Simulation summary

Q: What does r2SCAN+rVV10 give for CrSe₃Si (R3̄)?
A: The DOS effective mass of electrons mde is 3.87 m0, the minimum directional electron effective mass is 0.82 m0, the heaviest principal electron mass is 3.11 m0, the splitting between the lowest and next conduction bands at the conduction band minimum is 0.46 eV, the valence-band DOS effective mass is 2.40 m0 and the hole effective mass in the lightest direction is 0.51 m0.

Q: What does DFT-HSE06 give for O₄TiZr (Pca2₁)?
A: The theoretical E_gap is 4.64 eV.
In experiments on O4TiZr (alloy, Pbcn), the band gap is 3.65 eV (diffuse reflectance at room temperature).

Q: What does full matrix elements in PBEsol, on HSE06's bands give for Al₂LiNaTe₄ (I4̄) (carriers: holes)?
A: The hole mobility μh (full matrix elements) is 69 cm² V⁻¹ s⁻¹.

Q: What does DFT-HSE06 give for SbSe₃Tl₃ (P2₁3)?
A: The theoretical E_gap is 1.50 eV.

Q: What does r2SCAN+rVV10 give for Ga₂PtTe₄ (I4/m)?
A: The ε(0) is 14.1.

Task: estimate the PBEsol, from the optical spectrum result for LiCaMg (Imma) (wavelength: 350, thickness: 10).
Answer: ωp,intra 5.13 eV

Q: What does DFT-HSE06 give for double perovskite AgAsCl₆Cs₂?
A: The theoretical E_gap is 2.05 eV.

Task: estimate the DFT-HSE06 result for Zn2SbBF4 (P212121).
Answer: theoretical Eg^dir 3.59 eV

Q: What does r2SCAN+rVV10 give for Cl₇Ga₂I (C2)?
A: The volumetric mass density is 2.77 g/cm3, the formation energy ΔEcp relative to the most competing phases is 29 meV/atom and the atomization energy per atom is 2.79 eV per atom.

Q: What does an optimally tuned hybrid (PBE-based) give for IInSe (Pnma)?
A: The tuned short-range exact-exchange mixing parameter is 43.4 % and the quadratic spread of the Wannier function used to tune the functional is 2.41 Å².

Q: What does DFT-r2SCAN give for F₁₄Hg₇OSb₂ (P1) (NSP calculation)?
A: The ΔEf is -1.76 eV per atom.

Q: What does DFT-r2SCAN give for Na₃O₄P (Pmn2₁)?
A: The ΔEf is -2.36 eV per atom.
In the lab, Na3O4P (tetragonal, P-421c) shows a formation enthalpy of -1917 kJ/mol (298 K).

Q: What does HSE06+D3 give for Cd₅Cl₁₀S₄Zr₂ (P3̄m1)?
A: The theoretical Eg^dir is 2.50 eV, the volumetric mass density is 4.14 g/cm3 and the formation energy ΔEcp relative to the most competing phases is 19 meV/atom.

Q: What does DFT-r2SCAN give for Hf2Zr3Ir3H (Cmcm)?
A: The ΔEf is -0.81 eV per atom.

Task: estimate the DD-r2SCANH with spin-orbit coupling result for CaCuI3 (C2/m).
Answer: theoretical E_gap 4.18 eV

Q: What does DFT-r2SCAN give for C₄Lu₂MoTa (R3̄m)?
A: The magnetization M is 0.00 μB/atom.

Task: estimate the DFT-PBEsol result for CuLi₂Si (F4̄3m).
Answer: ΔEf -0.30 eV per atom

Q: What does DFT-r2SCAN give for Na₂O₇Ti₃ (P2₁/m)?
A: The strongest IR peak position is 432 cm^-1, the IR intensity of the strongest mode is 3520 km/mol per formula unit, the ΣI_IR/V (all modes) is 103.89 km/mol per Å³, the strength of the most intense infrared absorption line normalised to the summed strength of all lines is 23 % and the highest Γ-point phonon frequency without LO–TO splitting is 910 cm^-1.

Q: What does DFT-PBEsol give for InNa₇S₃ (I4/mmm)?
A: The cell volume per atom is 23.5 Å³/atom.

Task: estimate the r2SCAN+rVV10, from the optical spectrum result for CF₄NTi₄ (P2/m).
Answer: ωp,intra 3.49 eV

Q: What does DFT-HSE06 give for B₂KO₆Ta (Pmn2₁)?
A: The theoretical Eg^dir is 5.58 eV and the theoretical band gap including spin-orbit coupling is 5.24 eV.

Q: What does r2SCAN+rVV10 give for BeF₄Li₂ (Ama2)?
A: The ε(0) is 3.2.

Q: What does r2SCAN with independent particles and HSE06's gap, where absorption reaches 1 per μm give for sodalite-type Al₆O₁₂Sr₄Te?
A: The photon energy at α = 1 × 10⁴ cm⁻¹ is 3.79 eV.

Q: What does rev-vdW-DF2 give for I₂La₂Te (R3̄m)?
A: The magnetization M is 0.00 μB/atom.